Computed values

Crystal; Symmetry; Case; measured; Method; Remark; Calculated band gap E_g [eV]
CoNiSi4; C2/m, #12; -; -; r2SCAN+rVV10; -; 0.00
WMoTe4; Pmmn; sheet, 1 layer; -; HSE06; -; 1.58
ordered Hf0.5Zr0.5V2H4; I-4, #82; -; -; PBE; -; 0.00
ordered AlAs0.25P0.25Sb0.5; Pm, #6; -; -; GW (G₀W₀@PBE); -; 1.28
ZrMoSe2Te2; Cm, #8; nanosheet, 2-layer stack; -; rev-vdW-DF2; -; 0.00
rock-salt MgSe; Fm-3m; (110) surface, 5.8 Å film; bulk MgSe (zinc blende, F-43m): band gap 4.05 eV (300 K); PBEsol; -; 0.00
MnNiAl2; P4/mmm, #123; -; -; r²SCAN; -; 0.00
Si5C3; Cm; (010) surface, 6.4 Å film; -; r²SCAN; doubtful: the gap is so narrow that the bands may be crossed or inverted; 0.04
(010) ordered Cd0.5Zn0.5Se surface; Pmc2_1, #26; slab thickness = 14.4 Å; bulk Cd0.5Zn0.5Se (alloy, F-43m): band gap 2.1 eV (experimental value quoted from Adachi's 2009 compilation); HSE06@PBE; -; 2.09
HfO2 (hafnium oxide); Pca2_1, #29; (100) slab, slab thickness = 7.9 Å; bulk HfO2 (phase not stated): band gap 5.9 eV; r²SCAN; -; 4.52
(11-20) Ga2AlN3 surface; P3m1, #156; slab thickness = 9.5 Å; Ga2AlN3 (alloy, P63mc): band gap 4.09 eV (film, photoluminescence peak); PBEsol; -; 1.88
(10-10) RuNi surface; R-3m, #166; slab thickness = 3.7 Å; -; r²SCAN; -; 0.00
(010) ordered GeS0.4Te0.6 surface; Cm, #8; slab thickness = 8.0 Å; -; PBEsol; -; 0.70
(0001) hcp silver surface; P6_3/mmc, #194; slab thickness = 11.8 Å; bulk Ag (Fm-3m): band gap 0 eV (a metal, no gap); WC; -; 0.00
(11-20) Mg3SSe2 surface; P3m1, #156; slab thickness = 4.1 Å; -; PBE0@PBE; -; 4.50
ordered PbTe0.5Se0.5; -; nanosheet; -; PBE0@PBE; -; 1.89
(001) ordered Na2Zn0.5Cd0.5S2 surface; I222, #23; slab thickness = 10.9 Å; -; HSE06@PBE; -; 3.14
ordered Hf0.5Ti0.5O2; Pc, #7; -; Hf0.5Ti0.5O2 (orthorhombic, Pbcn): optical gap 3.42 eV (nanostructure, nanocrystalline sputtered film, allowed indirect transition, optical transmission); HSE06; -; 4.06
AlBN2; P3m1; (11-20) surface, 7.1 Å film; -; r²SCAN; -; 2.85
(110) Ti2TaAl3 surface; Pmmm, #47; slab thickness = 6.9 Å; -; RPBE; -; 0.00
BiSbTe3; P2_1/m, #11; nanosheet, 2-layer stack; -; RPBE+D3; -; 0.52
(11-20) anti-CdCl2-type cesium oxide surface; -; slab thickness = 6.2 Å; bulk Cs2O (R-3m): band gap 2.0 eV (approximate); HSE06@PBE; -; 2.03
wurtzite GaN; P63mc; (10-10) surface, 8.4 Å film; bulk GaN (wurtzite, P63mc): band gap 3.5 eV; r2SCAN+rVV10; -; 1.77
Nb3Te4; P63/m; (0001) surface, 5.5 Å film; bulk Nb3Te4 (Nb3Te4 type, P63/m): band gap 0 eV (a metal, no gap); optB88-vdW; -; 0.00
B1 cesium fluoride; -; -; band gap 9.9 eV (rocksalt); WC; -; 5.38
(110) Co2Pd surface; I4/mmm, #139; slab thickness = 5.5 Å; -; PBEsol; -; 0.00
AlN (aluminum nitride); Fm-3m, #225; -; AlN (adamantine, P63mc): band gap 6.2 eV (300 K); r2SCAN+rVV10; -; 5.57
(100) Zr2Zn surface; I4/mmm, #139; slab thickness = 8.2 Å; -; PBE; -; 0.00
Cd3SeTe2; Imm2; (010) surface, 13.5 Å film; -; HSE06@PBE; -; 1.73
InGaS3; R32, #155; -; InGaS3 (P61): band gap 2.73 eV (imaging spectroscopic ellipsometry); HSE06@PBE; -; 1.32
ordered Cs0.5K0.5Cl; C2/m, #12; -; -; HSE06@PBE; -; 6.29
(11-20) ordered Sc0.75Al0.25N surface; R-3m, #166; slab thickness = 7.8 Å; -; PW91; -; 0.24